Q: What does r2SCAN+D3(BJ) give for SiS2 (space group P42/nmc)?
A: The maximum phonon frequency at Γ (simulation cell) is 653.7 cm⁻¹.

Q: What does hybrid DFT (HSE06) give for La2S2Se (space group Immm)?
A: The theoretical bandgap energy is 3.01 eV.

Task: estimate the MACE-MPA-0 (machine-learned potential) result for Cs2AgAuTe2 (space group P-6m2).
Answer: ΔHf -0.70 eV/atom

Q: What does r2SCAN+D3(BJ) give for Ba2SiS4 (space group Ama2)?
A: The lowest Γ-point phonon frequency excluding acoustic modes (imaginary reported as negative) is 41.12 cm⁻¹, the direction-averaged optical dielectric constant is 4.378 and the zero-frequency electronic refractive index (directional average) is 2.092.

Q: What does vdW-DF-cx give for VN2S6 (space group R3) (+2.25% biaxial strain in the (0001) plane)?
A: The density of states within about 0.2 eV of the Fermi energy is 0.387 states/eV per atom.

Q: What does DFT (r2SCAN) give for MgO (space group P42/mnm) (-0.5% uniaxial strain along [110])?
A: The lattice thermal conductivity at 300 K, averaged over x, y and z is 80.03 W/m·K, the κ_lat ⊥ c at 300 K is 71.67 W/m·K, the c-axis phonon thermal conductivity κph at T = 300 K is 96.74 W/m·K and the average κL at 300 K (isotopically pure) is 87.22 W/m·K.
Measurements on unstrained MgO (Fm-3m) find a thermal conductivity of 37 W/(m K) (ceramic, 300 K) and a thermal conductivity of 36 W/(m K) (approximate value). Measurements on unstrained MgO (cubic, Fm-3m) find a thermal conductivity of 37.7 W/(m K) (311 K).

Task: estimate the r2SCAN+D3(BJ)-ATM result for La6IrO12 (space group R-3) (+1.6% uniaxial strain along [0001]).
Answer: atomic volume 16.0 Å3/atom

Q: What does DFT (LDA) give for Al2BiSbO8 (space group Cmmm) (remark: without LO-TO splitting)?
A: The highest optical phonon frequency at Γ is 769 cm⁻¹.

Task: estimate the hybrid DFT (HSE06) result for Zn4Sn3GeN8 (space group P1) (at 15 GPa).
Answer: distance from Ge to its farthest first-shell neighbor 1.845 Å and ΔV/V0 -7.644 %

Q: What does DFT (LDA) give for AlB2-type TiB2 (space group P6/mmm)?
A: The atomic volume is 8.2 Å3/atom.
Experiment gives it a volume of 8.55 Å³/atom (diffraction).

Q: What does HISS+SOC give for SrPbMgO2ICl (space group Cm) (on the lattice of SrPbCdO2ICl)?
A: The theoretical bandgap energy is 3.79 eV.

Q: What does hybrid DFT (HSE06) give for CrC (space group Fm-3m) (-0.8% biaxial strain in the (110) plane)?
A: The theoretical bandgap energy is 0.00 eV.

Task: estimate the DFT-PBEsol result for InGaAl4P6 (space group P3m1) (-2% biaxial strain in the (0001) plane) (remark: without LO-TO splitting).
Answer: highest optical phonon frequency at Γ 480 cm⁻¹

Q: What does r2SCAN+rVV10 give for K2GaO2F (space group P-3m1)?
A: The theoretical bandgap energy is 3.89 eV.

Q: What does SevenNet-l3i5 (machine-learned potential) give for Al2Ga2GeO8 (space group C2/m)?
A: The ΔHf is -2.24 eV/atom.

Q: What does DFT (r2SCAN) give for chalcopyrite BeSiN2 (space group I-42d)?
A: The ΔHf is -1.40 eV/atom.

Task: estimate the BEEF-vdW result for KNaTe (space group P-62m).
Answer: atomic volume 35.4 Å3/atom
In the lab, KNaTe (Pnma) shows a volume of 33.78 Å³/atom (diffraction).

Task: estimate the OFR2 result for TiMo3S4Te4 (space group P3m1).
Answer: theoretical bandgap energy 0.00 eV

Task: estimate the hybrid DFT (HSE06) result for Co2PdPt5 (space group I4/mmm) (+2.4% uniaxial strain along [001]).
Answer: atomic volume 14.7 Å3/atom

Q: What does DFT-PBEsol give for KYS2 (space group R-3m) (remark: without LO-TO splitting)?
A: The highest optical phonon frequency at Γ is 269 cm⁻¹.

Q: What does OFR2 give for V2Ni2PtPd (space group Pmm2) (-1% biaxial strain in the (100) plane)?
A: The density of states within about 0.2 eV of the Fermi energy is 0.831 states/eV per atom, the E_strained − E_unstrained is 3.298 meV per atom and the average in-plane normal stress (+ tensile, − compressive) is -4.130 GPa.

Q: What does hybrid DFT (HSE06) give for In6AlAs6Sb (space group R3m) (on the lattice of In6AlP6Sb)?
A: The theoretical minimum vertical band gap is 0.274 eV.

Q: What does HISS give for CaIn2SnO6 (space group R3) (at 6 GPa)?
A: The atomic volume is 12.3 Å3/atom.

Task: estimate the revTPSS result for ZnSiO3 (space group Amm2).
Answer: ΔHf -2.16 eV/atom
In the lab, ZnSiO3 (phase not stated) shows a formation enthalpy of -294.6 kcal/mol (298 K).